First-principles data

Bi4Si3O12 (bismuth orthosilicate) (I-43d) was studied in revPBE, where its unit cell dimension a equals 10.587 Å. Experiment gives it a = 10.287 Å (diffraction).
In2Te3 (indium sesquitelluride) (Imm2) was studied in r2SCAN, where its unit cell dimension a equals 4.417 Å, its unit cell dimension b equals 13.321 Å and its unit cell dimension c equals 6.348 Å.
Within LDA, delafossite silver indium oxide is found to have a unit cell dimension a of 3.243 Å and a unit cell dimension c of 18.607 Å. In the lab, it shows a = 3.277, c = 18.887 Å (3-layer polytype, powder XRD).
Within r2SCAN, perovskite neodymium scandium oxide is found to have a unit cell dimension a of 5.794 Å and a unit cell dimension b of 8.018 Å. Experimentally, NdScO3 (Pnma) has a = 5.776, b = 8.003, c = 5.576 Å (orthorhombic perovskite, Pnma setting, powder X-ray diffraction, on the paper's own axes).
Within PBE+D3, tetragonal thallium monosulfide (I4/mcm) is found to have a unit cell dimension a of 7.771 Å and a unit cell dimension c of 6.876 Å. In experiments on it, a = 7.77, c = 6.79 Å (TlSe type, normal conditions).
Within r2SCAN, Ba4Ru3O10 (Cmce) is found to have a unit cell dimension a of 5.781 Å, a unit cell dimension b of 13.274 Å and a unit cell dimension c of 13.101 Å. Experiment gives it a = 5.782, b = 13.279, c = 13.088 Å (300 K, neutron powder diffraction, on the paper's own axes).
Rh2VSn (I4/mmm) was studied in PBE+D3, where its unit cell dimension a equals 4.030 Å and its unit cell dimension c equals 7.330 Å. Experiment gives it a = 4.062, c = 7.291 Å (diffraction).
Co2TiSi (Fm-3m) was studied in r2SCAN+D3, where its unit cell dimension a equals 5.684 Å. Experimentally, Co2TiSi (Fm-3m) has a = 5.743 Å.
Within vdW-DF3-opt2, defect chalcopyrite cadmium indium telluride is found to have a unit cell dimension a of 6.279 Å and a unit cell dimension c of 12.520 Å. In experiments on CdIn2Te4 (I-4), a = 6.19 Å.
Cs2CuCl4 (caesium tetrachlorocuprate) (Pnma) was studied in vdW-DF3-opt2, where its unit cell dimension a equals 9.665 Å, its unit cell dimension b equals 7.472 Å and its unit cell dimension c equals 12.165 Å. In the lab, it shows a = 9.76, b = 7.609, c = 12.397 Å (diffraction, on the paper's own axes).
Bi3(TeO6)(BO3) (P63) was studied in vdW-DF-cx, where its unit cell dimension a equals 8.814 Å and its unit cell dimension c equals 5.781 Å. Experiment gives Bi3(TeO6)(BO3) (P63) a = 8.751, c = 5.898 Å (293 K, diffraction).
Within vdW-DF3-opt2, ZrSe3 (P21/m) is found to have a unit cell dimension a of 5.404 Å, a unit cell dimension b of 3.743 Å, a unit cell dimension c of 9.417 Å and a beta of 97.36 degrees. In the lab, it shows a = 5.411, b = 3.749, c = 9.44 Å (on the paper's own axes).